First-principles data

SrCl2 (space group P4/nmm); DFT-HSE06; theoretical band gap: 5.70 eV [experiment: SrCl2 (Fm-3m): band gap = 7.5 eV (Cl K and L2)]
K6CuAsO2 (space group C2/m); DFT-HSE06; theoretical band gap: 1.46 eV
MgNi3B (space group Pm-3m); DFT-r2SCAN; theoretical band gap: 0.00 eV
K(PF6)Kr (space group F-43m); DFT-HSE06; theoretical band gap: 8.74 eV
CsSnBr3 (space group P4/mbm); DFT-HSE06; theoretical band gap: 0.92 eV
Ba3O(OH)4 (space group R-3m); DFT-HSE06; theoretical band gap: 4.53 eV
ScSeI (space group Pmmn); DFT-HSE06; theoretical band gap: 2.16 eV
ZnIn2Ga2O7 (space group P63/mmc); DFT-r2SCAN; theoretical band gap: 0.00 eV [experiment: ZnIn2Ga2O7 (amorphous): band gap = 3.3 eV (film, nominal composition from sputtering target)]
Na2MoO4 (space group Fddd); an optimally tuned hybrid with spin-orbit coupling; theoretical band gap: 7.21 eV [experiment: Na2MoO4 (Fd-3m): optical gap = 4.57 eV (absorption edge from [F(R)hv]^2 plot, UV-Vis diffuse reflectance)]
Ba2PdO3 (space group Immm); DFT-HSE06; theoretical band gap: 1.68 eV
PbAuSe3 (space group I4/mcm); r²SCAN+rVV10; theoretical band gap: 0.00 eV
ZnSc2Al2O7 (space group R3m); DFT-r2SCAN; theoretical band gap: 3.79 eV
Sb2Te5O16F8 (space group P-1); HSE06+D3; theoretical band gap: 3.41 eV
Ba2MgPoO6 (space group Fm-3m); r²SCAN+rVV10; theoretical band gap: 1.08 eV
AcIrGaSn2 (space group P4/nmm), no spin; DFT-r2SCAN; theoretical band gap: 0.00 eV
Li2SnTeO6 (space group Pnn2); DFT-HSE06; theoretical band gap: 4.28 eV [experiment: band gap = 4.0 eV]
AcSBr (space group Pnma); DFT-HSE06; theoretical band gap: 3.83 eV
Ba2BiSbO6 (space group Fm-3m); DFT-HSE06; theoretical band gap: 2.70 eV
Ag2TeCl6 (space group P-31m); DFT-HSE06; theoretical band gap: 2.34 eV
KB3Cl3 (space group R-3); DD-RSH-CAM; theoretical band gap: 5.93 eV
Cs3IrF6 (space group C2/m); DFT-r2SCAN; theoretical band gap: 3.08 eV
elpasolite Na2LiAlH6; DFT-r2SCAN; theoretical band gap: 3.39 eV
wurtzite AlSb (space group P63mc); DFT-HSE06; theoretical band gap: 1.64 eV [experiment: AlSb (phase not stated): band gap = 1.6 eV (indirect, conduction minimum at X)]
PbAs2O6 (space group P-31m); DFT-HSE06; theoretical band gap: 3.84 eV